{"compound": "triclinic magnesium pyrovanadate", "method": "r²SCAN", "depth of the self-trapped hole's level [eV]": 1.90, "hole self-trapping energy [eV]": 0.734}
{"compound": "CdGaSbTe", "space_group": "Pmn21", "system": "(122) surface", "method": "r2SCAN+rVV10", "surface energy [J/m2]": 0.50}
{"compound": "CrCl2F", "space_group": "Immm", "method": "r2SCAN+U+rVV10", "calculated band gap [eV]": 2.44}
{"compound": "Al4Fe3Re2", "space_group": "C2/m", "system": "(11-3) facet", "method": "r²SCAN", "surface energy [J/m2]": 2.01}
{"compound": "MoTeSe", "space_group": "P-3m1", "method": "r2SCAN+rVV10", "bulk modulus [GPa]": 44}
{"compound": "Zr3SnO8", "space_group": "P-43m", "method": "a fit to the RPA's screening (on r2SCAN's bands)", "inverse range of the screening [Å⁻¹]": 1.49}
{"compound": "MgAg2GeO4", "space_group": "I-4", "method": "a search for surface states (r2SCAN+rVV10)", "remark": "a learned potential puts a cut that couldn't be used 0.09 J/m² lower", "calculated semilocal surface band gap [eV]": 0.36}
{"compound": "ScTeBr", "space_group": "Pmmn", "method": "rev-vdW-DF2", "net moment [μB/atom]": 0.00}
{"compound": "Al2BiSe4", "space_group": "P4/nnc", "method": "HSEsol", "calculated least direct gap [eV]": 3.03, "calculated band gap with spin-orbit coupling [eV]": 2.12, "density [g/cm³]": 5.16, "energy above competing phases [meV/atom]": -29}
{"compound": "ordered Ni2CuGe0.5Si0.5", "space_group": "P4/mmm", "method": "r²SCAN", "mean surface energy of the equilibrium shape [J/m²]": 1.61, "flatness of the equilibrium shape": 1.07, "elongation of the equilibrium shape": 1, "sphericity of the equilibrium shape": 0.91, "formation energy of a 5 nm particle [eV per atom]": -0.084}
{"compound": "Zr5Ge4", "space_group": "P63/mcm", "method": "r²SCAN", "shear modulus [GPa]": 86, "Young's modulus [GPa]": 210}
{"compound": "ordered CuGa0.5Al0.5Te2", "space_group": "I-4", "method": "r²SCAN", "electronic permittivity by r2SCAN": 9.98}
{"compound": "La3Co2Ga3", "space_group": "C2/m", "method": "r²SCAN", "bulk modulus [GPa]": 66}
{"compound": "tetragonal Mn2B", "space_group": "I4/mcm", "system": "(103) surface", "method": "r²SCAN", "surface energy [J/m2]": 2.75}
{"compound": "Cd4GeSe6", "space_group": "Cc", "method": "G0W0 with spin-orbit coupling", "calculated band gap [eV]": 1.87, "experiment": "band gap = 1.77 eV (single crystal, direct, photocurrent quantum yield spectra)"}
{"compound": "PbPd3", "space_group": "Pm-3m", "method": "r²SCAN", "volume [Å³/atom]": 16.9, "experiment": "volume = 16.16 Å³/atom (diffraction)"}